First-principles data

Q: What does HSE give for LiBa2CuAs2 [P-6m2] (remark: doubtful: it includes the strain energy of another functional's geometry)?
A: The formation energy from the elements is -1.03 eV per atom.

Q: What does PET-MAD-S 1.6 (machine-learned potential) give for HfTiAl4 [F-43m]?
A: The formation energy from the elements is -0.44 eV per atom.

Q: What does r²SCAN give for Fr2BaCl4 [I4/mmm]?
A: The formation energy from the elements is -2.45 eV per atom.

Task: estimate the PET-MAD-S 1.6+D3(BJ) (machine-learned potential) result for LaHI2 [R3m].
Answer: formation energy from the elements -1.71 eV per atom

Task: estimate the r²SCAN result for SrPt2GeAl [I-4m2].
Answer: formation energy from the elements -0.92 eV per atom

Task: estimate the r²SCAN result for SnGe8Si3 [P3m1].
Answer: formation energy from the elements 0.06 eV per atom

Q: What does DFT-LDA give for PtAg5 [P4/mmm] (remark: doubtful: it includes the strain energy of another functional's geometry)?
A: The formation energy from the elements is 0.04 eV per atom.

Task: estimate the PET-OMAD-S (machine-learned potential) result for MgGa2GeN4 [I-42m].
Answer: formation energy from the elements -0.64 eV per atom

Measurements on CuInS2 (I-42d) find a formation enthalpy of -222 kJ/mol, or -0.574 eV per atom (give or take 0.034, from 902 to 1,110 K, by Knudsen-cell mass spectrometry).
Q: What does PET-OMAD-S (machine-learned potential) give for chalcopyrite CuInS2 [I-42d]?
A: The formation energy from the elements is -0.51 eV per atom.

Q: What does HSE give for Pt3Ag2 [P-3m1]?
A: The formation energy from the elements is -0.04 eV per atom.

Q: What does MACE-MPA-0+D3(BJ) (machine-learned potential) give for CsKSe [F-43m]?
A: The formation energy from the elements is -1.11 eV per atom.

Q: What does MACE-MPA-0 (machine-learned potential) give for Ca4IrRh3Ag2 [Cm]?
A: The formation energy from the elements is -0.31 eV per atom.

Q: What does SOGGA give for magnesium thiogallate [P-42m]?
A: The formation energy from the elements is -0.87 eV per atom.

Task: estimate the GGA-PBEsol result for Zn2SnGeSb4 [I-4].
Answer: formation energy from the elements 0.01 eV per atom

Task: estimate the r²SCAN result for Cd3ZnO4 [Cmmm].
Answer: formation energy from the elements -1.29 eV per atom

Q: What does SevenNet-0 (machine-learned potential) give for BaIrAs2 [R-3m] (remark: doubtful: it relaxed to a cell whose proportions differ from the given one's by over 8%)?
A: The formation energy from the elements is -0.70 eV per atom.

Q: What does GGA-PBEsol give for Mg3Cd2ZnSe6 [P3m1]?
A: The formation energy from the elements is -0.90 eV per atom.

Task: estimate the MACE-MPA-0 (machine-learned potential) result for MgGa2SnO6 [R3].
Answer: formation energy from the elements -2.10 eV per atom

Task: estimate the r²SCAN result for aluminium tantalate [P2/c].
Answer: formation energy from the elements -3.20 eV per atom

Q: What does r²SCAN give for Mg2ScSn [P4/mmm]?
A: The formation energy from the elements is -0.41 eV per atom.

Task: estimate the DFT-LDA result for Cs3TlIn2O6 [C2/m] (remark: doubtful: it includes the strain energy of another functional's geometry).
Answer: formation energy from the elements -1.62 eV per atom

Task: estimate the DFT-LDA result for CdZn5Se2Te4 [P3m1].
Answer: formation energy from the elements -0.47 eV per atom

Task: estimate the DFT-LDA result for Zr4Te3Se [C2] (remark: doubtful: it includes the strain energy of another functional's geometry).
Answer: formation energy from the elements -1.05 eV per atom

Q: What does vdW-DF2 give for CaAuO2 [C2/m]?
A: The formation energy from the elements is -1.96 eV per atom.

Task: estimate the DFT-LDA result for Ta2W2Mo [I4mm].
Answer: formation energy from the elements -0.13 eV per atom

Task: estimate the HSE result for chalcopyrite silver aluminum disulfide.
Answer: formation energy from the elements -0.91 eV per atom

Q: What does r²SCAN give for Sr3SSe2 [P-3m1]?
A: The formation energy from the elements is -2.40 eV per atom.

Q: What does GGA-PBEsol give for Ag2CS3 [P21/m]?
A: The formation energy from the elements is 0.14 eV per atom.

Task: estimate the PET-OMat-S (machine-learned potential) result for WAgPtNi [I-4m2].
Answer: formation energy from the elements 0.23 eV per atom

Task: estimate the r²SCAN result for In3GaAs4 [Pmm2].
Answer: formation energy from the elements -0.39 eV per atom

Task: estimate the DFT-LDA result for Pb2HgSeTe2 [Imm2].
Answer: formation energy from the elements -0.27 eV per atom

Q: What does MS-PBEl give for AgBSe2 [I-42d]?
A: The formation energy from the elements is -0.04 eV per atom.